| compound | symmetry | system | method | remark | result | experimental value |
|---|---|---|---|---|---|---|
| Ta2Ti2GeSi | No. 99 | - | DFT-r2SCAN | - | lattice parameter a 3.617 angstrom; lattice parameter c 7.273 angstrom | - |
| zincblende InP | - | Mo_In, 1 out of 16 | DFT-r2SCAN | - | lattice parameter a 5.883 angstrom; average distance from the dopant site to its 4 nearest neighbors 2.369 angstrom; lattice volume change on a per-atom basis -1.195 % | - |
| VCuMgO4 | No. 63 | Ge_V, 1 out of 6 | DFT-PBEsol | - | lattice parameter a 5.676 angstrom; b lattice parameter 8.565 angstrom; lattice parameter c 6.290 angstrom; average distance from the dopant site to its 4 nearest neighbors 1.767 angstrom; lattice volume change on a per-atom basis 0.297 % | - |
| BiPdS | No. 198 | Br_S, 1 out of 8 | DFT-r2SCAN | - | lattice parameter a 6.392 angstrom; average distance from the dopant site to its 4 nearest neighbors 2.759 angstrom; lattice volume change on a per-atom basis 2.135 % | - |
| Cd6S4SeTe | No. 146 | - | DFT-r2SCAN | - | lattice parameter a 7.390 angstrom; lattice parameter c 20.87 angstrom | - |
| VAg3Te4 | No. 215 | Cd_Ag, 1 out of 12 | DFT-r2SCAN | - | lattice parameter a 6.442 angstrom; average distance from the dopant site to its 4 nearest neighbors 2.788 angstrom; lattice volume change on a per-atom basis 1.566 % | - |
| Na2MgIrO4 | P2/m | N substituting for O (6-fold site), 4.17% N | DFT-r2SCAN | - | lattice parameter a 5.250 angstrom; b lattice parameter 3.137 angstrom; lattice parameter c 5.547 angstrom; average distance from the dopant site to its 6 nearest neighbors 2.258 angstrom; lattice volume change on a per-atom basis 0.592 % | - |
| Mn4TaHf3 | No. 123 | - | DFT-PBEsol | - | lattice parameter a 3.092 angstrom; lattice parameter c 12.41 angstrom; density 13.11 g/cc; mean NN distance 2.665 angstrom; minimum atomic pair distance r_min 2.627 angstrom | - |
| Nb2Ta3C5 | No. 71 | - | DFT-r2SCAN | - | lattice parameter a 3.158 angstrom; b lattice parameter 4.475 angstrom; lattice parameter c 15.80 angstrom | - |
| chalcopyrite ZnSiP2 | - | B_Si, 1 out of 8 | DFT-r2SCAN | - | lattice parameter a 5.325 angstrom; lattice parameter c 10.39 angstrom; average distance from the dopant site to its 4 nearest neighbors 2.031 angstrom; lattice volume change on a per-atom basis -2.655 % | - |
| BaSr4La | Amm2 | - | DFT-r2SCAN | - | lattice parameter a 6.911 angstrom; b lattice parameter 12.55 angstrom; lattice parameter c 7.391 angstrom; density 3.247 g/cc; mean NN distance 4.127 angstrom; mean interatomic distance between barium and its 12 nearest neighbouring atoms 4.235 angstrom | - |
| InCu4Gd | No. 216 | - | DFT-PBEsol | - | lattice parameter a 7.158 angstrom | a = 7.233 Å (295 K, powder X-ray diffraction) |
| Sr5Ag2In | Fmmm | - | DFT-r2SCAN | - | lattice parameter a 12.17 angstrom; b lattice parameter 12.17 angstrom; lattice parameter c 15.88 angstrom | - |
| Al3GaIn4P8 | No. 6 | Zn_Al (site 3 of 3), 1 out of 6 | DFT-r2SCAN | - | lattice parameter a 6.924 angstrom; b lattice parameter 4.016 angstrom; lattice parameter c 13.41 angstrom; average distance from the dopant site to its 4 nearest neighbors 2.406 angstrom; lattice volume change on a per-atom basis -0.399 % | - |
| BiBO3 | P21/c | Hf substituting for Bi, 1 in 8 | DFT-HSE06 | - | lattice parameter a 6.620 angstrom; b lattice parameter 5.041 angstrom; lattice parameter c 8.288 angstrom; average distance from the dopant site to its 6 nearest neighbors 2.115 angstrom; lattice volume change on a per-atom basis -2.277 % | - |
| Nb2SrBa3O9 | No. 164 | Na_Ba (12-fold site), 1 out of 9 | DFT-r2SCAN | doubtful: the cell's symmetry or starting geometry may have kept it from a lower structure | lattice parameter a 5.977 angstrom; lattice parameter c 7.510 angstrom; average distance from the dopant site to its 12 nearest neighbors 3.030 angstrom; lattice volume change on a per-atom basis -1.164 % | - |
| TiMn2S4 | No. 8 | - | DFT-PBEsol | - | lattice parameter a 11.91 angstrom; b lattice parameter 3.199 angstrom; lattice parameter c 5.717 angstrom; density 4.824 g/cc; mean NN distance 2.266 angstrom; interaxial angle β in the conventional cell 115.4 deg | - |
| TiSi2NbC4 | No. 156 | - | DFT-r2SCAN | - | lattice parameter a 3.193 angstrom; lattice parameter c 10.87 angstrom | - |
| BaN6 | No. 11 | Ge_N (site 5 of 6), 1 out of 48 | DFT-HSE06 | - | lattice parameter a 5.493 angstrom; b lattice parameter 4.382 angstrom; lattice parameter c 9.918 angstrom; average distance from the dopant site to its 2 nearest neighbors 1.727 angstrom; lattice volume change on a per-atom basis 2.121 % | - |
| Al2Cu3Ni | No. 156 | Zn_Al (site 1 of 4), x_Zn = 25% | DFT-r2SCAN | - | lattice parameter a 2.640 angstrom; lattice parameter c 24.56 angstrom; average distance from the dopant site to its 12 nearest neighbors 2.608 angstrom; lattice volume change on a per-atom basis -0.880 % | - |
| c-BN | - | Co_B, x_Co = 6.25% | DFT-r2SCAN | - | lattice parameter a 3.664 angstrom; average distance from the dopant site to its 4 nearest neighbors 1.801 angstrom; lattice volume change on a per-atom basis 4.540 % | - |
| ZrTaV2Ge2 | P4mm | - | DFT-r2SCAN | - | lattice parameter a 3.643 angstrom; lattice parameter c 7.207 angstrom | - |
| CoIrMo2 | No. 123 | Mn_Co, 1 out of 8 | DFT-r2SCAN | - | lattice parameter a 2.704 angstrom; lattice parameter c 7.534 angstrom; average distance from the dopant site to its 12 nearest neighbors 2.648 angstrom; lattice volume change on a per-atom basis 0.119 % | - |
| L12 Rh3Ta | No. 221 | Pd_Rh, 1 out of 24 | DFT-PBEsol | - | lattice parameter a 3.848 angstrom; average distance from the dopant site to its 12 nearest neighbors 2.734 angstrom; lattice volume change on a per-atom basis 0.202 % | - |